Computed values

When triclinic NaYbP2S6 (space group P-1) is calculated with DFT-HSE06, the magnetic moment is 0.10 μB/atom.

When cubic FeV2O4 is calculated with BEEF-vdW, the magnetic moment is 0.00 μB/atom. In experiments on FeV2O4 (Fd-3m), the saturation moment per atom is 0.279 μB (spinel).

We ran vdW-DF2 on GdAl2 (space group Fd-3m) and found that its magnetic moment is 2.44 μB/atom. In experiments on it, the saturation moment per atom is 2.277 μB (pendulum magnetometer).

We ran optB86b-vdW on tetragonal CeCoIn5 (space group P4/mmm) and found that its magnetic moment is 0.13 μB/atom.

When monoclinic BiMnO3 (space group C2/c) is calculated with PBE+U, the magnetic moment is 0.80 μB/atom. Measurements on it find a saturation moment per atom of 0.784 μB (monoclinic distorted perovskite, magnetization).

We ran vdW-DF-cx on monoclinic NaV2O4 (space group C2/c) and found that its magnetic moment is 0.00 μB/atom.

We ran revPBE on L12 LuPt3 (space group Pm-3m) and found that its magnetic moment is 0.00 μB/atom.

We ran RPBE on ScMn2 Laves phase and found that its magnetic moment is 0.07 μB/atom.

We ran rev-vdW-DF2 on jamesonite (Pb4FeSb6S14) and found that its magnetic moment is 0.00 μB/atom.

We ran vdW-DF2 on cubic GdN (space group Fm-3m) (remark: in its own antiferromagnetic order) and found that its magnetic moment is 0.00 μB/atom. In experiments on GdN (Fm-3m), the saturation moment per atom is 3.5 μB.

When monoclinic Ba2CuTeO6 (space group C2/m) is calculated with r2SCAN+U (remark: in its own antiferromagnetic order), the magnetic moment is 0.00 μB/atom.

When orthorhombic Mn2O3 (space group Pbca) is calculated with HSE06+D3 (remark: in its own antiferromagnetic order), the magnetic moment is 0.00 μB/atom.